Simulation summary

Crystal	Space group	System	Method	Remark	Result	lab value
TiO2	P3121	-	HSE	-	calculated widest DOS gap near the Fermi level EF 4.992 eV; calculated highest occupied to lowest unoccupied eigenvalue gap 4.992 eV	TiO2 (anatase, I41/amd): band gap 3.2 eV
ordered In0.5Al0.5N	-	(11-20) surface slab, roughly 8 angstroms thick, using the ordered phase's crystallographic axes	GGA-PBEsol	-	electron affinity 4.33 eV	-
Sc2GaN3	No. 71	(010) surface plane, 6.7 Å thick layer	SevenNet-0+D3(BJ) (machine-learned potential)	-	E_surf 1.53 J/m^2	-
InAlPAs	No. 160	(11-20) surface plane, 12.4 Å thick layer	PBE+D3(BJ)	-	valence band maximum below the vacuum level 5.11 eV	-
MoSSe	No. 156	neutral Mo_i, 36-atom supercell, elemental reference states	LDA	doubtful: it includes the strain energy of another functional's geometry	defect formation enthalpy ΔHf 2.91 eV	-
GeBi2Te4	No. 166	two-dimensional crystal, thickness 1 layer	LDA	-	electron affinity 4.30 eV	-
YSc2InN4	No. 12	(010) surface plane, 8.2 Å thick layer	GGA-PBEsol	-	E_surf 2.37 J/m^2	-
TiVSi4	No. 38	-	PW91	-	D(E) averaged from about 0.2 eV below to about 0.2 eV above EF 0.505 states/eV per atom	-
RuCoGeSi	No. 4	-	GGA-PBEsol	-	formation energy -0.46 eV/atom	-
ordered Hf0.5Zr0.5Si	No. 14	(100) surface plane, 12.2 Å thick layer	GGA-PBE	doubtful: it includes the strain energy of another functional's geometry	E_surf 1.94 J/m^2	-
CsTlTiF6	No. 156	-	SevenNet-0 (machine-learned potential)	-	volume 18.7 Å³ per atom	-
AuAgSb	No. 129	-	LDA	-	D(E) averaged from about 0.4 eV below to about 0.4 eV above EF 0.300 states/eV per atom	-